Calculated properties

[r2SCAN+rVV10] RuAsP (No. 10): net spin moment = 0.00 Bohr magnetons per atom
[r²SCAN] LiGaO2 (lithium gallate) (No. 122): cell volume per atom = 10.7 Å³ per atom; vs lab value: LiGaO2 (Pna21): volume = 10.75 Å³/atom (diffraction)
[r²SCAN] CaMg2GaN3 (Cm): max. k_t² = 6.9 %, maximum longitudinal piezoelectric strain coefficient d = 9.0 pC/N, largest e_33 over all crystal orientations = 1.39 C/m2, max. g_33 over all orientations = 61.8 mV m/N, d_h = 14.9 pC/N, maximum shear piezoelectric coefficient over all crystal orientations = 17.9 pC/N
[HSE] Cd6PtO8 (No. 225): theoretical electronic band gap = 1.10 eV
[r²SCAN] DyRh3B2 (No. 191) (remark: 4f levels left out): theoretical electronic band gap = 0.00 eV
[r²SCAN] Mg2GaTaO6 (R3): calculated density = 6.23 g/cc, energy above the lowest-energy combination of other phases = 38 meV per atom, energy of cohesion = 5.95 eV per atom
[r2SCAN, of the electrons alone, at long wavelengths] Na3LuF6 (No. 11): refractive index n = 1.430, n_max − n_min = 0.020
[r²SCAN] LiFe2Rh2P12 (C2/m): enthalpy of formation = -0.54 eV per atom
[PBEsol with the coupling to phonons] HfB (hafnium monoboride) (No. 63): electronic heat capacity coefficient γ_el = 3.17 mJ/(mol K²)
[r²SCAN] ScGeS (No. 129): cell volume per atom = 18.2 Å³ per atom
[DD-r2SCANH with spin-orbit coupling] RbPb(CO3)F (No. 187): E_g^dir − E_g (DD-r2SCANH) = 0.00 eV
[r²SCAN] GeSi2O6 (No. 5) (remark: without LO-TO splitting): highest-frequency Γ mode without LO–TO splitting = 1171 cm-1
[PET-MAD corrected by r2SCAN, by classical dynamics at 300 K] K2Ta2WO9 (No. 8), temperature: 800: linear thermal expansion coefficient at 300 K from molecular dynamics with a DFT-corrected potential = 4.1 ×10⁻⁶ K⁻¹
[r²SCAN] BaNiAsH (P4/nmm): net spin moment = 0.00 Bohr magnetons per atom
[r²SCAN] LiTl2YF6 (Fm-3m): electronic part of the relative permittivity at the r²SCAN level = 2.91
[r2SCAN+rVV10] Zr2RhIrBi2 (No. 122): effective mass of electrons = 0.36 m₀